Simulation summary

ScInAl<sub>2</sub>O<sub>6</sub> (No. 146) by LDA -> E<sub>form</sub> -3.13 eV atom⁻¹
wurtzite InAs (P63mc) by PBE -> E<sub>form</sub> -0.23 eV atom⁻¹; vs lab value: InAs (F-43m): formation enthalpy = -57.8 kJ/mol, or -0.3 eV/atom
Hf2ZrTi2N5 (C2/m) by PET-OMAD-S (machine-learned potential) -> E<sub>form</sub> -1.93 eV atom⁻¹
zirconium mononitride (No. 194) by r2SCAN (remark: doubtful: it includes the strain energy of another functional's geometry) -> E<sub>form</sub> -1.94 eV atom⁻¹; vs lab value: ZrN (Fm-3m): formation enthalpy = -365.3 kJ/mol, or -1.893 eV/atom (298 K, NIST-JANAF thermochemical tables)
BiSb<sub>3</sub>S<sub>3</sub>Te<sub>3</sub> (No. 8) by SevenNet-l3i5 (machine-learned potential) (remark: doubtful: it includes the strain energy of another functional's geometry) -> E<sub>form</sub> -0.22 eV atom⁻¹
BiSb<sub>3</sub>Se<sub>2</sub>Te<sub>4</sub> (No. 8) by PET-OMat-S+D3(BJ) (machine-learned potential) -> E<sub>form</sub> -0.22 eV atom⁻¹
Cs2SiCl3F3 (Fmm2) by PBEsol -> E<sub>form</sub> -2.41 eV atom⁻¹
Ni2GeSi (Pmc21) by PBEsol -> E<sub>form</sub> -0.47 eV atom⁻¹
ordered Sn<sub>0.5</sub>Si<sub>0.5</sub>O<sub>2</sub> (No. 4) by PBE+D3 (remark: doubtful: it includes the strain energy of another functional's geometry) -> E<sub>form</sub> -1.94 eV atom⁻¹
AgAuSn (I4mm) by PBEsol -> E<sub>form</sub> -0.09 eV atom⁻¹
CsRbK<sub>2</sub>Se<sub>6</sub> (No. 8) by r2SCAN (remark: doubtful: it includes the strain energy of another functional's geometry) -> E<sub>form</sub> -0.94 eV atom⁻¹
Ca<sub>3</sub>GaAl<sub>2</sub>Sb (No. 44) by PBE -> E<sub>form</sub> -0.49 eV atom⁻¹